DFT results

Within TASK, an Ir dopant on a Ga site (Ir_Ga) (site 2 of 2) in gamma-GaSe [R3m, rhombohedral] (substituted fraction x = 1/14) is found to have a calculated max. energy gap near EF of 1.025 eV and a calculated HOMO-LUMO gap of 1.025 eV. Experiment gives undoped GaSe (R3m) a band gap of 2.0 eV.
Within HSEsol, a neutral Ge monovacancy (V_Ge) in GeO₄Si [Cmmm, orthorhombic] (24-atom host supercell) is found to have a calculated max. energy gap near EF of 2.589 eV, a calculated HOMO-LUMO gap of 0.000 eV, a total spin magnetic moment of the cell of 4 μB and a largest local magnetic moment (spin contribution) of 0.494 μB.
Within HSE06 hybrid DFT, a Pb dopant on a Na site (Pb_Na) in Rb₂Na₂ThO₄ (rubidium sodium thorium oxide) [C2/m, monoclinic] (substituted fraction x = 1/6) is found to have a calculated max. energy gap near EF of 2.348 eV, a calculated HOMO-LUMO gap of 0.568 eV, a total spin magnetic moment of the cell of 1 μB and a largest local magnetic moment (spin contribution) of 0.026 μB.
Within CAM-B3LYP, a neutral Ga monovacancy (V_Ga) (site 1 of 4) in InGa₄N₅ (indium gallium nitride) [Cm, monoclinic] (30-atom host supercell) (remark: doubtful) is found to have a calculated max. energy gap near EF of 2.798 eV. Experiment gives InGa4N5 (alloy, P63mc) a band gap of 2.58 eV (film, 51 nm, band-edge photoluminescence peak).
Within SCAN+rVV10, I substituting for Se in Cs2AgNbSe4 [C2/c] (1 in 16) is found to have a calculated max. energy gap near EF of 1.454 eV and a calculated HOMO-LUMO gap of 0.499 eV.
Within HISS, an As dopant on a Te site (As_Te) (site 1 of 2) in Ag₂Ga₂STe₃ [C2, monoclinic] (substituted fraction x = 1/12) is found to have a calculated max. energy gap near EF of 0.842 eV, a calculated HOMO-LUMO gap of 0.719 eV, a total spin magnetic moment of the cell of 1 μB and a largest local magnetic moment (spin contribution) of 0.340 μB.
Cd₅S₃Te₂ [Cm, monoclinic] was studied in HISS, where its calculated max. energy gap near EF equals 1.653 eV and its calculated HOMO-LUMO gap equals 1.653 eV. Measurements on CdS0.6Te0.4 (alloy) find an optical gap of 1.54 eV (film, direct allowed transition, Tauc plot).
Within HISS, Zn₂VO₄ (zinc vanadium oxide) [Imma, orthorhombic] is found to have a calculated max. energy gap near EF of 3.944 eV, a calculated HOMO-LUMO gap of 3.944 eV and a largest local magnetic moment (spin contribution) of 0.855 μB.
Neutral antisite Al on the In sublattice (Al_In) in Zn₂In₃AlO₈ (zinc indium aluminum oxide) [R3̄m, rhombohedral] (28-atom host supercell) was studied in DFT-LDA, where its calculated max. energy gap near EF equals 1.602 eV and its calculated HOMO-LUMO gap equals 1.602 eV.
A neutral Pt vacancy in a sheet of PtTeCl2 (32-atom cell) was studied in DFT (PBEsol), where its calculated max. energy gap near EF equals 1.005 eV and its calculated HOMO-LUMO gap equals 1.005 eV.
Within HSE06 hybrid DFT, GeSi₇ [C2/m, monoclinic] (remark: doubtful) is found to have a calculated max. energy gap near EF of 0.935 eV and a calculated HOMO-LUMO gap of 0.935 eV.
Within r2SCAN meta-GGA, a Si dopant on an As site (Si_As) (site 6 of 6) in AlAs₂B [P1, triclinic] (substituted fraction x = 1/24) is found to have a calculated max. energy gap near EF of 0.784 eV and a calculated HOMO-LUMO gap of 0.000 eV.